{"formula": "Ag2GeTe3(110) surface", "sg": "Cmc21", "case": "13.2 Å film", "xc": "DFT-HSE06", "electron affinity χ [eV]": 4.29}
{"formula": "V5GaAl2", "sg": "I4/mmm", "case": "(100) surface, 7.3 Å film", "xc": "HISS", "remark": "doubtful: it includes the strain energy of another functional's geometry", "surface energy per unit area [J m⁻²]": 2.26}
{"formula": "vanadium chromium manganese germanide (VCrMnGe)", "sg": "F-43m", "case": "neutral vanadium-on-germanium antisite, 32-atom cell", "xc": "r2SCAN+rVV10", "remark": "doubtful", "density of states N(E) averaged over approximately EF ± 0.4 eV [states/eV per atom]": 0.485, "spin polarization near EF [%]": -78.28, "total spin moment per cell [Bohr magnetons]": 15, "largest atomic spin magnetic moment [Bohr magnetons]": 1.957}
{"formula": "triclinic BiTaO4", "case": "sodium on the tantalum site (site 1 of 2), 1 in 4", "xc": "r2SCAN+rVV10", "calculated maximum gap around the Fermi energy [eV]": 1.657, "calculated energy gap between occupied and unoccupied states [eV]": 1.657, "experimental value": "undoped BiTaO4 (P-1): band gap 2.77 eV (powder, UV-visible diffuse reflectance)"}
{"formula": "ordered WS1.5Te0.5", "case": "selenium on the sulfur site (site 2 of 3) in a sheet, 8.33% Se", "xc": "DFT-PBEsol", "remark": "doubtful", "valence band maximum below the vacuum level [eV]": 5.88}
{"formula": "Zn5TeS2Se2", "sg": "P1", "xc": "Stillinger-Weber (force field)", "Hill-averaged shear modulus GH [GPa]": 34.12, "Young's modulus E in the Hill approximation [GPa]": 89.52, "largest normal-mode wavenumber at the simulation cell's Brillouin-zone center [cm^-1]": 435.4, "enthalpy of mixing ΔH_mix from the C2 end members Zn5S3Se2 and Zn5Te3Se2 [meV/atom]": 14.08, "ν (Hill average)": 0.312, "longitudinal wave velocity of the polycrystalline aggregate [km/s]": 5.033}
{"formula": "titanium niobium tungsten nitride (Ti3Nb2W2N7)", "sg": "P3m1", "case": "tantalum on the niobium site (site 1 of 2), 16.7% Ta", "xc": "DFT-r2SCAN", "density of states N(E) averaged over approximately EF ± 0.4 eV [states/eV per atom]": 0.353}
{"formula": "Cs2GeCl4Br2(101) surface", "sg": "I4/mmm", "case": "11.9 Å film", "xc": "DFT-PBEsol", "surface energy per unit area [J m⁻²]": 0.07}
{"formula": "intermetallic Fe4Co5", "sg": "I4/mmm", "xc": "DFT (LDA)", "density of states N(E) averaged over approximately EF ± 0.2 eV [states/eV per atom]": 1.025, "spin polarization near EF [%]": -70.86, "largest atomic spin magnetic moment [Bohr magnetons]": 2.675}
{"formula": "lutetium bismuth oxide (LuBiO2)", "sg": "R-3m", "case": "(11-20) facet, 3.4 Å film", "xc": "DFT-PBEsol", "density of states N(E) averaged over approximately EF ± 0.2 eV [states/eV per atom]": 0.384}
{"formula": "iridium germanide (Ir3Ge)", "sg": "I4/mcm", "case": "neutral iridium-site vacancy (13-fold site), 32-atom cell, Ir-rich", "xc": "BLYP", "remark": "doubtful: it includes the strain energy of another functional's geometry", "energy of formation [eV]": 0.02}
{"formula": "La5PSe4", "sg": "I4/mmm", "xc": "PET-MAD-S 1.6 (machine-learned potential)", "atomic volume [Å³ per atom]": 28.2}
{"formula": "intermetallic SrAg4(100) surface", "sg": "I4/mmm", "case": "4.3 Å film", "xc": "HISS+SOC", "remark": "doubtful", "calculated minimum direct band gap [eV]": 0.415}
{"formula": "hexagonal GdInO3", "case": "cadmium on the indium site, 1 in 6", "xc": "DFT-r2SCAN", "calculated maximum gap around the Fermi energy [eV]": 2.117, "calculated energy gap between occupied and unoccupied states [eV]": 0.100}
{"formula": "intermetallic Fe2Pd6Cu(100) surface", "sg": "Fmmm", "case": "5.8 Å film", "xc": "DFT-PBEsol", "calculated electronic band gap [eV]": 0.00}
{"formula": "AgNCO", "sg": "P21/m", "case": "ruthenium on the silver site, 1 in 8", "xc": "vdW-DF2", "total spin moment per cell [Bohr magnetons]": 3, "largest atomic spin magnetic moment [Bohr magnetons]": 2.420}